DFT results

According to DFT (r2SCAN), Rh8Ca3B6 (space group No. 69) has a net moment of 0.00 μB/atom. At the r²SCAN+rVV10 level, ReNF4 (space group P1) shows an energy of formation of -1.77 eV/atom. At the DFT (r2SCAN) level, PtCeSi (space group No. 62) shows a volume of 20.0 Å³/atom. At the PBEsol+DMFT at 600 K level, TcMnO3 (space group No. 161) (double counting: following, kelvin: 600) shows a magnetic ions' share of the states at the poorer edge of that gap of 72 %. At the hybrid DFT (HSE06) level, SrMn2Sb2 (space group I41md) shows a largest atomic moment of 4.41 μB and a magnetisation of 0.00 T. At the the learned potential PET-OMATPES, at its own relaxed structure and not DFT's level, V8Li2O5N5 (space group No. 166) shows a volume, as a learned potential alone relaxes it of 8.39 Å³ per atom, a formation energy, as a learned potential alone relaxes it of -1.865 eV per atom and an energy above rivals, as a learned potential alone relaxes it of 51 meV per atom. At the DFT (r2SCAN) level, YLi4Cl5 (space group No. 194) shows an energy of formation of -1.95 eV/atom. At the r²SCAN+rVV10 level, AuCl (space group No. 67) shows a volume of 24.4 Å³/atom. According to r²SCAN+rVV10, Co4I3Br9 (space group No. 1) has an energy of formation of -0.46 eV/atom. At the DFT (r2SCAN) level, AgPtF6 (space group C2/c) shows a volume of 13.8 Å³/atom. According to RPBE, Mg3TeSe2 (space group No. 160) (compare: mixture) has a band gap in RPBE of 1.78 eV. According to DFT (r2SCAN), Rb2CuTaSe4 (space group Fddd) has an energy of formation of -1.13 eV/atom. At the hybrid DFT (HSE06) level, Tb2Se2S (space group No. 71) (remark: 4f levels left out) shows a calculated band gap of 1.72 eV. At the r²SCAN+rVV10 level, PtPb2I6 (space group No. 14) shows an energy of formation of -0.49 eV/atom. At the r²SCAN+D4 level, VCuSe3 (space group No. 62) shows an energy of formation of -0.58 eV/atom. At the DFT (r2SCAN) level, Sr5Cd3 (space group I4/mcm) shows a density of 4.08 g/cm³ and a cohesive energy of 1.78 eV/atom. According to DFT (r2SCAN), Pt2Rh10As3 (space group No. 65) (remark: the magnetic order is undecided) has a net moment of 0.06 μB/atom. At the r²SCAN+rVV10 level, Bi25O24Cl27 (space group No. 6) (treated as non-magnetic) shows a volume of 21.6 Å³/atom. According to PBEsol against the same mixture, SmBi3 (space group Pm-3m) (compare: mixture) has an energy in PBEsol above the mixture of its competing phases of 25 meV per atom. At the DFT (PBE) level, L12 Cu3Pt shows an energy of formation of -0.14 eV/atom. In the lab, Cu3Pt (Pm-3m) shows a formation enthalpy of -43.19 kJ/mol (powder, direct synthesis calorimetry). At the r²SCAN+rVV10 level, Sc2ClF5 (space group Amm2) shows a bulk modulus of 30 GPa. At the r²SCAN fit to orders level, Cr4InAgSe8 (space group No. 216) shows a magnon bandwidth by the fit to orders of 82 meV, a Curie-Weiss temperature by the fit to orders of 356 K and a spin-wave stiffness by the fit to orders of 112 meV Å². At the hybrid DFT (HSE06) level, SO2Cl2 (space group No. 43) shows a calculated least direct gap of 5.52 eV. According to DFT (r2SCAN), Ti3MnN4 (space group No. 166) has a volume of 9.7 Å³/atom.